{"compound": "C15 MgCu2", "experimental value": "a = 7.08 Å (C15)", "method": "DFT-r2SCAN", "lattice constant a [Å]": 6.975}
{"compound": "LiCa3OsO6", "space_group": "R-3c", "experimental value": "a = 9.274, c = 10.78 Å (290 K, diffraction)", "method": "BLYP", "lattice constant a [Å]": 9.460, "lattice constant c [Å]": 10.913}
{"compound": "Cs2HfF6", "space_group": "#164", "experimental value": "a = 6.39, c = 5 Å (diffraction)", "method": "PBE0", "lattice constant a [Å]": 6.471, "lattice constant c [Å]": 5.089}
{"compound": "Ta4AlC3 MAX phase", "experimental value": "a = 3.1, c = 24.1 Å (α)", "method": "r²SCAN-L", "lattice constant a [Å]": 3.135, "lattice constant c [Å]": 24.182}
{"compound": "perovskite YTiO3", "experimental value": "a = 5.692, b = 7.623, c = 5.343 Å (290 K, X-ray diffraction, on the paper's own axes)", "method": "SCAN", "lattice constant a [Å]": 5.703, "lattice constant b [Å]": 7.582, "lattice constant c [Å]": 5.302}
{"compound": "Cs2CuCl4", "space_group": "#62", "experimental value": "a = 9.769, b = 7.607, c = 12.381 Å (diffraction, on the paper's own axes)", "method": "DFT-HSE06", "lattice constant a [Å]": 9.975, "lattice constant b [Å]": 7.756, "lattice constant c [Å]": 12.550}
{"compound": "V2AlC MAX phase", "experimental value": "a = 2.91, c = 13.19 Å (MAX phase)", "method": "revTPSS", "lattice constant a [Å]": 2.882, "lattice constant c [Å]": 13.078}
{"compound": "Cr2GaC", "space_group": "P63/mmc", "experimental value": "a = 2.885, c = 12.606 Å (295 K, powder XRD)", "method": "MS2", "lattice constant a [Å]": 2.951, "lattice constant c [Å]": 12.455}
{"compound": "orthorhombic TiPd martensite", "experimental value": "a = 4.56 Å (powder, X-ray diffraction, on the paper's own axes)", "method": "DFT-PBE", "lattice constant a [Å]": 4.591, "lattice constant b [Å]": 2.799, "lattice constant c [Å]": 4.900}
{"compound": "beta-Ag2MoO4", "experimental value": "a = 9.26 Å (spinel)", "method": "rVV10", "lattice constant a [Å]": 9.392}
{"compound": "B2 TiCo", "space_group": "#221", "experimental value": "a = 2.994 Å (cubic)", "method": "DFT-PBE", "lattice constant a [Å]": 2.985}
{"compound": "TeCl4", "space_group": "#15", "method": "r²SCAN-L", "lattice constant a [Å]": 17.109, "lattice constant b [Å]": 10.595, "lattice constant c [Å]": 15.326, "cell angle β [degrees]": 116.81}